DFT results

rhombohedral ordered Ge0.2Si0.8 (space group R-3m) by GGA-PBE => cell volume per atom 21 Å3/atom
Sc5InN6 (space group C2/m) by GGA-PBEsol => cell volume per atom 11 Å3/atom
monoclinic VSn3S8 (space group P2/m), -2.4% uniaxial strain along [010], other dimensions held by GGA-PBEsol => magnetic moment per atom 0.1 μB per atom
Sn3GeO8 (space group Cmmm) by HSE06@PBE => theoretical band-gap energy 2.3 eV
CaZnCl4, isolated sheet by PET-OMat-S (machine-learned potential) => formation energy -1.9 eV/atom
wurtzite GaP (space group P63mc) by GGA-PBEsol (remark: without LO-TO splitting) => highest-frequency Γ mode without LO–TO splitting 368 cm-1 [expt.: GaP (zinc blende, F-43m): highest zone-centre phonon = 367 cm⁻¹ (Raman spectroscopy)]
In2GaSe3, isolated sheet, +0.5% uniaxial strain along a shortest lattice vector by WC => VBM depth below vacuum 5.6 eV
Ni3Cu3Sn2 (space group Pmm2) by SevenNet-0 (machine-learned potential) => cell volume per atom 14 Å3/atom
orthorhombic KLaTi2O6 (space group Pmm2) by SevenNet-0 (machine-learned potential) => lowest ω_opt(Γ) (< 0 if imaginary) 70.50 cm-1
TaMoO4, isolated sheet by RPBE => work function Φ 7.5 eV
Ag7Mg (space group P-6m2), on the lattice of Li7Mg by GGA-PBEsol => electronic DOS in a window of about ±0.2 eV centered on the Fermi energy 0.347 states/eV per atom
rhombohedral ordered W0.5Mo0.5 (space group R-3m) by PET-OMat-S (machine-learned potential) => formation energy 0.4 eV/atom
hexagonal ordered Ta0.5Nb0.5C (space group P-6m2), +1.5% biaxial strain in the (10-10) plane by GGA-PBEsol => lattice parameter c 5.796 Å, crystal density 10.71 g/cc, avg. NN distance r_NN 2.263 Å, shortest center-to-vertex distance in the C coordination polyhedron 2.261 Å, first-shell C bond distance (max.) 2.280 Å, strain component in the direction normal to (10-10) -0.941 %
trigonal ZrWN2 (space group P-3m1) by MACE-MPA-0 (machine-learned potential) => formation energy -0.7 eV/atom
rhombohedral GeZrO4 (space group R-3m) by r²SCAN (remark: doubtful: two programs disagree under PBEsol) => electron band mass 0.62 m₀
LiTaO3 (space group Cmcm) by SevenNet-l3i5+D3(BJ) (machine-learned potential) => relative energy vs. the R3c polymorph 201.8 meV per atom
tetragonal TiCoIrAl (space group P4mm) by LDA => magnetic moment per atom 0.0 μB per atom
monoclinic Pt5Ni3Ge2Si6 (space group Pm) by GGA-PBE => formation energy -0.6 eV/atom
tetragonal ordered MgS0.5Se0.5 (space group P-4m2), +3.6% biaxial strain in the (001) plane, other dimensions held by PET-OMat-S (machine-learned potential) => E_strained − E_unstrained 19.94 meV per atom, mean in-plane stress σ_∥ (positive = tensile) 3.300 GPa
trigonal ZnGeNAs (space group P3m1) by GGA-PBE => cell volume per atom 17 Å3/atom
orthorhombic nickel monosilicide (space group Pnma), +3% biaxial strain in the (001) plane, other dimensions held by GGA-PBE => avg. NN distance r_NN 2.322 Å, shortest center-to-vertex distance in the Si coordination polyhedron 2.322 Å, first-shell Si bond distance (max.) 2.758 Å
MgH2O2, isolated sheet by GGA-PBEsol => VBM depth below vacuum 4.5 eV
tetragonal copper indium oxide (space group P4mm) by GGA-PBE => cell volume per atom 13 Å3/atom [expt.: CuInO2 (R-3m): volume = 13.60 Å³/atom (diffraction)]
zinc-blende Si0.5Sn0.5 by GFN1-xTB (tight binding) => relative energy vs. the R3m polymorph 103.3 meV per atom
orthorhombic Cs2TeSe2 (space group Cmc21), +1.6% uniaxial strain along [010] by GGA-PBE => theoretical smallest direct gap 0.886 eV
orthorhombic Co2PtPd2Ni3 (space group Pmm2), +3% shear strain between [001] and [100] by EAM (force field) => E_strained − E_unstrained 3.118 meV per atom, shear stress σ_s 2.683 GPa
rhombohedral selenium (space group R-3) by r2SCAN+D3(BJ) => cell volume per atom 27 Å3/atom [expt.: volume = 27.51 Å³/atom (diffraction)]
GeBiInTe4, isolated sheet by GGA-PBE (remark: doubtful) => conduction band minimum below the vacuum level 5.1 eV
trigonal K2PtC2 (space group P-3m1) by CHGNet 0.3.0 (machine-learned potential) => lowest ω_opt(Γ) (< 0 if imaginary) 53.27 cm-1
orthorhombic MoReS2Te2 (space group Pmn21) by LAK => electronic DOS in a window of about ±0.4 eV centered on the Fermi energy 0.253 states/eV per atom
cubic cadmium (space group Im-3m) by GGA-PBEsol (remark: doubtful) => mean Fermi velocity ⟨v_F⟩ 14.34 10⁵ m/s, total energy relative to the hexagonal close-packed (A3) phase 79.93 meV per atom
cubic tungsten trioxide (space group Pm-3m), +0.75% biaxial strain in the (001) plane by GGA-PBE => lowest ω_opt(Γ) (< 0 if imaginary) -336.7 cm-1